Simulation summary

r²SCAN+D3(BJ) predicts that the neutral v<sub>Se</sub> defect in monoclinic Se<sub>2</sub>Te (C2, monoclinic) (Te-rich environment, 24 atoms per supercell) has a ΔE<sub>f</sub> of 1.15 eV.
DFT (PBEsol) predicts that the Mn<sub>Cr</sub> defect in cubic AlCr<sub>4</sub>V (F-43m, cubic) (site fraction 1/16) has a substitution energy of -0.36 eV.
r2SCAN meta-GGA gives hexagonal CuInLa (P-62m, hexagonal) a DOS within ~0.2 eV of E<sub>F</sub> of 0.572 states/eV per atom.
SevenNet-l3i5 (machine-learned potential) predicts that orthorhombic B<sub>2</sub>GaP<sub>3</sub> (Imm2, orthorhombic) has a B<sub>0</sub> of 160 GPa.
r²SCAN+rVV10 gives a neutral Ni vacancy (site 2 of 3) in CoNi3CuAl5 (P4mm) (40-atom cell) a DOS within ~0.4 eV of E<sub>F</sub> of 0.343 states/eV per atom, an electron spin polarization in an energy window around E<sub>F</sub> of 1.71 %, a total magnetic moment per cell of 2.876 μ_B and a max. atomic spin moment m<sub>s</sub> of 0.861 μ_B.
PET-OMat-S (machine-learned potential) predicts that Cd6Te3S2Se (Cm) has a heat of formation of -0.53 eV atom⁻¹.
DFT-LDA predicts that the As<sub>Se</sub> defect in tetragonal Al<sub>2</sub>CuSe<sub>4</sub> (I-42m, tetragonal) (site fraction 1/20) has a DOS within ~0.4 eV of E<sub>F</sub> of 0.410 states/eV per atom.
HISS predicts that the (001) surface of Ca4Mg (P-421c) (11.5 Å film) (remark: doubtful: the k-mesh, or the interpolation on it, may be too coarse) has a vacuum work function of 2.83 eV.
r2SCAN meta-GGA gives the Cu<sub>Co</sub> defect in tetragonal CoP<sub>2</sub>SrV (I-4m2, tetragonal) (site fraction 1/5) a lattice parameter a of 3.841 Å, a cell parameter along the c axis of 12.20 Å, a mean dopant–neighbour distance over the 4 closest atoms of 2.382 Å and a volume change per atom of 0.763 %.
HSE06 hybrid DFT predicts that Mn substituting for V in corundum-type V2O3 (R-3c) (25% Mn) has a total magnetic moment per cell of 10 μ_B and a max. atomic spin moment m<sub>s</sub> of 4.368 μ_B.
HSE06 hybrid DFT predicts that the neutral v<sub>Ge</sub> defect (site 3 of 4) in monoclinic Ge<sub>4</sub>Si<sub>7</sub>Sn<sub>5</sub> (Pm, monoclinic) (32-site supercell) has a calculated ε(lowest unoccupied) − ε(highest occupied) of 0.000 eV.
HSE06 hybrid DFT predicts that tetragonal NSc<sub>2</sub>Sn<sub>2</sub>Ti<sub>2</sub> (I4/mmm, tetragonal) has a DOS within ~0.2 eV of E<sub>F</sub> of 0.534 states/eV per atom.
HSE06 hybrid DFT gives the neutral v<sub>Al</sub> defect in monoclinic Al<sub>2</sub>AsGa<sub>2</sub>P<sub>3</sub> (C2, monoclinic) (pure-element reservoirs, 32-atom supercell) (remark: doubtful: it includes the strain energy of another functional's geometry) a ΔE<sub>f</sub> of 5.55 eV.
PBEsol+U predicts that a (001)-oriented surface of wolframite-type FeO<sub>4</sub>V (film 7.1 angstroms in thickness) (remark: not the ground state; doubtful: it includes the strain energy of another functional's geometry) has a surface energy of 1.34 J/m^2.
r2SCAN meta-GGA gives the (100) surface of Cs2Rb2OAt2 (I4/mmm) (11.3 Å film) a calculated lowest direct bandgap of 1.360 eV.
PET-OMat-S (machine-learned potential) predicts that the neutral In<sub>i</sub> defect in trigonal CdCl<sub>6</sub>InTi (P312, trigonal) (pure-element reservoirs, 27-atom supercell) has a ΔE<sub>f</sub> of 0.70 eV.
PBEsol+DMFT gives tetragonal CrZn<sub>6</sub> (I4/mmm, tetragonal) a maximum long-time d-shell magnetic moment in the paramagnetic phase of 1.218 μ_B and a largest instantaneous d-shell moment m<sub>inst</sub> of 2.305 μ_B.
HSE06 hybrid DFT gives a (10-10)-oriented surface of hexagonal Al<sub>3</sub>RhSc<sub>3</sub>Sn<sub>2</sub> (P-62m, hexagonal) (film 6.0 angstroms in thickness) a calculated VBM–CBM gap of 0.00 eV.
PET-OMat-S (machine-learned potential) predicts that tetragonal In<sub>4</sub>PdZn (P4/mmm, tetragonal) has a mean atomic volume of 23.6 Å^3/atom.
BEEF-vdW predicts that monoclinic O<sub>8</sub>Sr<sub>2</sub>Zr<sub>3</sub> (C2/m, monoclinic) has a calculated VBM–CBM gap of 4.03 eV.
PET-MAD-S 1.6 (machine-learned potential) gives the (100) surface of Ag2SbS3 (Imm2) (9.2 Å film) (remark: doubtful: the cells may differ in a second way, such as a distortion that only some of them made, so their differences needn't come from the stated change) a surface energy of 0.23 J/m^2.
MACE-MPA-0 (machine-learned potential) gives orthorhombic Pb<sub>2</sub>SSe<sub>4</sub>Sn<sub>4</sub>Te (Cmmm, orthorhombic) (remark: doubtful: the cell and its end members may not have kept one structure) a mixing energy relative to PbSn<sub>2</sub>SSe<sub>2</sub> and PbSn<sub>2</sub>TeSe<sub>2</sub> in the I4/mmm structure of 10.98 meV atom⁻¹.
HISS predicts that a (010)-oriented surface of monoclinic O<sub>4</sub>WZn (P2<sub>1</sub>/c, monoclinic) (film 4.7 angstroms in thickness) (remark: doubtful: the cells may differ in a second way, such as a distortion that only some of them made, so their differences needn't come from the stated change) has a calculated VBM–CBM gap of 5.22 eV.
DFT-LDA gives a neutral N vacancy in HgZnC4N4Se4 (P1) (28-atom cell) (remark: doubtful) a calculated largest eigenvalue gap in the neighborhood of the Fermi level of 1.166 eV.
As measured, undoped BiIO4 (Pca21) has a band gap of 3.0 eV (powder, UV-vis diffuse reflectance). B3PW91 predicts that Se substituting for O (site 2 of 4) in BiIO4 (Pca21) (1 in 16) has a calculated largest eigenvalue gap in the neighborhood of the Fermi level of 3.183 eV and a calculated ε(lowest unoccupied) − ε(highest occupied) of 3.183 eV.
DFT (PBEsol) predicts that hexagonal Au<sub>2</sub>GaSr (P6<sub>3</sub>/mmc, hexagonal) has a calculated VBM–CBM gap of 0.00 eV.
PET-OMat-S (machine-learned potential) predicts that rhombohedral Mn<sub>3</sub>N<sub>2</sub> (R-3c, rhombohedral) (remark: without LO-TO splitting) has a top zone-centre optical mode of 576 cm-1.
r²SCAN-L predicts that the Cu<sub>Ni</sub> defect in tetragonal IrNbNiZn (I-4m2, tetragonal) (site fraction 1/8) (remark: doubtful: the average over energy may be far from the value at the Fermi level itself, and can even change the other way) has a DOS within ~0.4 eV of E<sub>F</sub> of 0.590 states/eV per atom.
r2SCAN meta-GGA predicts that the neutral v<sub>In</sub> defect (site 4 of 5) in monoclinic GaIn<sub>5</sub>P<sub>6</sub> (Cm, monoclinic) (36-site supercell) has an average outward displacement of the defect's nearest neighbors of -0.102 Å and a maximum host-atom displacement of 0.326 Å.
MS-PBEl gives the neutral v<sub>Ti</sub> defect in hexagonal Al<sub>2</sub>Ti (P6<sub>3</sub>/mmc, hexagonal) (36-site supercell) a DOS within ~0.4 eV of E<sub>F</sub> of 0.470 states/eV per atom.
DFT (PBEsol) predicts that the Mn<sub>Sc</sub> defect (site 2 of 5) in rhombohedral InN<sub>7</sub>Sc<sub>5</sub>Y (R3m, rhombohedral) (site fraction 1/15) (remark: doubtful) has a substitution energy of 4.15 eV.
DFT-LDA predicts that a (100)-oriented surface of orthorhombic C<sub>3</sub>HfSi<sub>2</sub> (Imm2, orthorhombic) (film 9.6 angstroms in thickness) has an electron affinity χ of 3.66 eV.